First-principles data

| Formula | Symmetry | System | Method | Remark | Result | experiment |
|---|---|---|---|---|---|---|
| ordered Hg0.5Cd0.5Cl2 | - | 2D sheet | PBE | - | E_vac − E_CBM 4.78 eV | - |
| KBSi2O6 | P2_12_12_1, no. 19 | 4.5 GPa | r2SCAN | - | largest K–ligand distance in the first coordination shell 2.589 angstrom; relative volume change -6.135 % | - |
| indium iodide InI | P6_3/mmc, no. 194 | - | PBEsol | - | volume 49.8 A^3/atom | InI (Cmcm): volume = 37.35 Å³/atom (diffraction) |
| lanthanum lutetium oxide LaLuO3 | P3m1, no. 156 | +1.5% [11-20] uniaxial strain, lateral dimensions fixed | PET-OMat-S (machine-learned potential) | without LO-TO splitting | highest-frequency Γ mode without LO–TO splitting 513 cm^-1 | - |
| Sr2HfZrO6 | P4/m | - | TPSS | doubtful: it includes the strain energy of another functional's geometry | formation energy -3.40 eV/atom | - |
| Ni4Bi3Sb | P-3m1 | P-3m1 order with 50% unlike pairs | PBEsol | - | mass density 11.11 g/cm^3; average distance from each atom to its closest neighbor 2.608 angstrom; a 4.048 angstrom; cell length c 20.71 angstrom | - |
| ScCu2 intermetallic | I4/mmm, no. 139 | (001) plane strained biaxially by -0.8% | PBE | - | mean density of states in a window of roughly ±0.2 eV centred on E_F 0.403 states/eV per atom; average electron speed at the Fermi level 4.911 10⁵ m/s; E(ε) − E(0) 0.902 meV atom⁻¹; avg. in-plane stress (+ = tension) -1.171 GPa | - |
| wurtzite Si0.5Ge0.5 | - | - | PBE+D2 | doubtful: it includes the strain energy of another functional's geometry | formation energy 0.05 eV/atom | - |
| BeCd2 intermetallic | Amm2, no. 38 | - | TPSS | doubtful: it includes the strain energy of another functional's geometry | formation energy 0.31 eV/atom | - |
| PtCo3Ge2Si2 | Pm | -1% uniaxial strain along [001] | PBEsol | - | mean density of states in a window of roughly ±0.2 eV centred on E_F 0.451 states/eV per atom; E(ε) − E(0) 0.841 meV atom⁻¹; uniaxial normal stress (compression negative) -1.789 GPa | - |
| diamond cubic Sn | - | +3% [111] uniaxial strain, lateral dimensions fixed | PBEsol | - | mean density of states in a window of roughly ±0.2 eV centred on E_F 0.084 states/eV per atom; E(ε) − E(0) 6.079 meV atom⁻¹; uniaxial normal stress (compression negative) 2.125 GPa | - |
| barium iron zirconium oxide BaFe2ZrO6 | R3, no. 146 | - | LDA (VWN)+U | - | highest spin magnetic moment among all atomic sites 4.038 μB | - |
| CuTa | Pm-3m | - | LDA | - | calculated E_g 0.00 eV | - |
| AlV4C3 MAX phase | - | (0001) plane strained biaxially by +3% | PBE | - | volume 11.0 A^3/atom | - |
| Pt5Ni3 intermetallic | Cmm2, no. 35 | (100) plane strained biaxially by -1% | LDA | - | calculated E_g 0.00 eV | - |
| ordered MgSn0.5Ge0.5O3 | R3, no. 146 | (11-20) plane strained biaxially by -2% | PBE | - | E(ε) − E(0) 9.249 meV atom⁻¹; avg. in-plane stress (+ = tension) -6.878 GPa | - |
| h-BN | - | uniaxially strained by +1.5% along [1-100] | GFN1-xTB (tight binding) | - | calculated E_g 3.31 eV | unstrained BN (hexagonal, P63/mmc): band gap = 6.4 eV (approximate) |
| TiAl3 | Cmmm | - | r2SCAN | - | volume 15.9 A^3/atom | - |
| cesium copper chloride CsCu2Cl3 | Cmcm, no. 63 | (001) plane strained biaxially by +4.5% | r2SCAN | - | calculated smallest valence-to-conduction band gap at the same k-point 2.283 eV | CsCu2Cl3 (Cmcm): optical gap = 4.33 eV (film, 90 K, optical absorption) |
| AgAsO2 | C2/m | - | HSE06@PBE | - | calculated smallest valence-to-conduction band gap at the same k-point 3.323 eV | - |
| niobium tin telluride NbSn2Te6 | C2/m, no. 12 | - | PET-OMat-S (machine-learned potential) | - | formation energy -0.20 eV/atom | - |
| Cu2ZnSnSe4 | I-42m | - | LDA | without LO-TO splitting | highest-frequency Γ mode without LO–TO splitting 240 cm^-1 | Cu2ZnSnSe4 (I-4): highest zone-centre phonon = 236 cm⁻¹ (powder, Raman) |
| SnSi2CGe2 | Cm, no. 8 | (001) plane strained biaxially by +1.2% | PET-MAD-S 1.6 (machine-learned potential) | - | volume 19.0 A^3/atom | - |
| ordered Cd0.75Zn0.25Se0.25Te0.75 | R3m, no. 160 | 1.5 GPa | SCAN | - | calculated smallest valence-to-conduction band gap at the same k-point 0.728 eV | - |
| AgCu3Ni2Sn2 intermetallic | Amm2, no. 38 | - | PBE | - | largest Cu–ligand distance in the first coordination shell 2.961 angstrom | - |
| palladium nickel silicide PdNi3Si4 | Pm, no. 6 | (001) plane strained biaxially by -3% | PBEsol | - | volume 12.2 A^3/atom | - |
| indium gallium arsenide InGa5As6 | P3m1, no. 156 | uniaxially strained by -2% along [0001] | r2SCAN | - | calculated smallest valence-to-conduction band gap at the same k-point 0.529 eV | - |
| titanium nitride TiN | Fm-3m, no. 225 | at the lattice parameters of TiC | r2SCAN | without LO-TO splitting | highest-frequency Γ mode without LO–TO splitting 452 cm^-1 | - |
| lithium indium chloride LiInCl4 | R-3m, no. 166 | 6 GPa | PBEsol | doubtful; without LO-TO splitting | highest-frequency Γ mode without LO–TO splitting 423 cm^-1 | - |
| ordered Mg2Sn0.5Si0.5O4 | F-43m, no. 216 | (001) plane strained biaxially by +1.5% | PBE+D3(BJ) | doubtful | harmonic average of the effective mass of holes over crystal directions 2.979 m0 | - |
| PtHg2 intermetallic | P4/mmm, no. 123 | uniaxially strained by -1.5% along [110] | vdW-DF2 | doubtful | average electron speed at the Fermi level 9.872 10⁵ m/s | - |
| CSi5N8 | I-4, no. 82 | uniaxially strained by -1.5% along [001] | LDA | - | calculated smallest valence-to-conduction band gap at the same k-point 2.510 eV | - |